{"formula": "HfSiO4", "sg": "Cmmm", "xc": "HSE03", "calculated electronic band gap [eV]": 3.3, "experiment": "HfSiO4 (amorphous): band gap = 6.0 eV"}
{"formula": "AlBN2", "sg": "P-6m2", "xc": "PBE+D3(BJ)", "average volume per atom [Å³/atom]": 12}
{"formula": "ScGa2AlO6", "sg": "R3", "case": "-2.25% equibiaxial strain in (0001)", "xc": "DFT-PBEsol", "min. optical phonon freq. at Γ (imag. as negative) [cm^-1]": 177.6, "mean electronic dielectric constant ε∞": 4.167, "directionally averaged long-wavelength refractive index": 2.041, "linear birefringence (e-ray index minus o-ray index)": -0.029}
{"formula": "rocksalt ScN", "xc": "DFT-PBE", "electronic DOS in a window of about ±0.2 eV centered on the Fermi energy [states/eV per atom]": 0.022, "Voigt–Reuss–Hill shear modulus [GPa]": 155.8, "Young's modulus E in the Hill approximation [GPa]": 370.9, "elastic stiffness coefficient c11 [GPa]": 389.4, "elastic stiffness coefficient c12 [GPa]": 105.0, "elastic stiffness coefficient c44 [GPa]": 165.5}
{"formula": "NbSnS3Se", "sg": "P3m1", "xc": "optB88-vdW", "electronic DOS in a window of about ±0.2 eV centered on the Fermi energy [states/eV per atom]": 0.514}
{"formula": "monoclinic InSe", "sg": "C2/m", "case": "at 0.5 GPa", "xc": "PET-OMat-S+D3(BJ) (machine-learned potential)", "remark": "without LO-TO splitting", "ω_max(Γ) [cm^-1]": 210, "experiment": "InSe (gamma (layered), R3m) at ambient pressure: highest zone-centre phonon = 227 cm⁻¹ (Raman)"}
{"formula": "1T-HfS2", "case": "+1.12% shear, axes [1-100] and [0001]", "xc": "PBE+D3(BJ)", "mean NN distance [Å]": 2.535, "d_min(S–first shell) [Å]": 2.535, "longest S bond length in the first coordination shell [Å]": 2.537}
{"formula": "YSc2N3", "sg": "Immm", "xc": "PET-MAD-S 1.6+D3(BJ) (machine-learned potential)", "E_form [eV atom⁻¹]": -2.2}
{"formula": "hexagonal Lu2O3", "xc": "GW (G0W0@PBE)", "remark": "doubtful", "calculated electronic band gap [eV]": 4.3, "experiment": "Lu2O3 (cubic, Ia-3): band gap = 5.8 eV"}
{"formula": "Ga3AsP2O12", "sg": "C2", "case": "-0.8% equibiaxial strain in (001)", "xc": "CHGNet 0.3.0 (machine-learned potential)", "strain energy Es [meV per atom]": 0.194, "half-trace of the in-plane stress tensor (compression negative) [GPa]": -0.254}
{"formula": "Cs2LaTa2O8", "sg": "P4/mmm", "case": "+1.6% strain applied along the [100] axis", "xc": "MACE-MPA-0 (machine-learned potential)", "average volume per atom [Å³/atom]": 18}
{"formula": "ScInN2", "sg": "R-3m", "xc": "GW (G0W0@PBE)", "calculated lowest direct band-gap energy E_dir [eV]": 3.391}
{"formula": "Ga3AlO6", "sg": "R32", "case": "50% unlike-species pairs, R32 ordering", "xc": "HSE06@PBE", "calculated electronic band gap [eV]": 5.0, "experiment": "Al0.5Ga1.5O3 (alloy, monoclinic beta, C2/m): band gap = 5.15 eV (film, XPS energy loss onset)"}
{"formula": "GeSi2", "sg": "Cm", "case": "-0.8% strain applied along the [010] axis", "xc": "PET-OMat-S (machine-learned potential)", "average volume per atom [Å³/atom]": 23}
{"formula": "TiN", "sg": "Fm-3m", "case": "on the lattice of ZrN", "xc": "DFT-PBEsol", "remark": "doubtful", "elastic stiffness coefficient c11 [GPa]": 152.4}
{"formula": "PbSc2B2O7", "sg": "R32", "case": "+2% strain applied along the [0001] axis", "xc": "DFT-HSE06", "calculated electronic band gap [eV]": 5.5}
{"formula": "BaPr2MnS5", "sg": "I4/mcm", "xc": "DFT-PBE", "unit-cell parameter a [Å]": 7.960, "unit cell dimension c [Å]": 13.69, "experiment": "a = 7.887, c = 13.8 Å (diffraction)"}
{"formula": "LuYAl2O6", "sg": "P4/mmm", "xc": "DFT-PBEsol", "unit-cell parameter a [Å]": 3.667, "unit cell dimension c [Å]": 7.333, "volumetric mass density [g/cc]": 6.970, "mean NN distance [Å]": 1.983}
{"formula": "Ni4GeSi3", "sg": "Pm", "xc": "PW91", "average volume per atom [Å³/atom]": 13}
{"formula": "CsCl-type RhMg", "sg": "Pm-3m", "xc": "SevenNet-l3i5 (machine-learned potential)", "E_form [eV atom⁻¹]": -0.5}
{"formula": "SiO2", "sg": "P213", "case": "+2.4% strain applied along the [110] axis", "xc": "PBE+D3", "CBM effective mass [mₑ]": 0.61, "experiment": "SiO2 (amorphous): electron mass = 0.5 m_e (film, tunnelling effective mass, thermally grown thin oxide, Fowler-Nordheim tunnelling)"}
{"formula": "AuCuSn2", "sg": "P-3m1", "xc": "DFT (LDA)", "remark": "doubtful: it includes the strain energy of another functional's geometry", "E_form [eV atom⁻¹]": -0.1}
{"formula": "Ti4S3Se3Te2", "sg": "Pm", "xc": "PBE+D3(BJ)", "mean bond length between the Ti site and its 6 nearest neighbours [Å]": 2.568}
{"formula": "CoNiB", "sg": "Fmmm", "case": "at 4 GPa", "xc": "DFT-PBEsol", "average volume per atom [Å³/atom]": 8}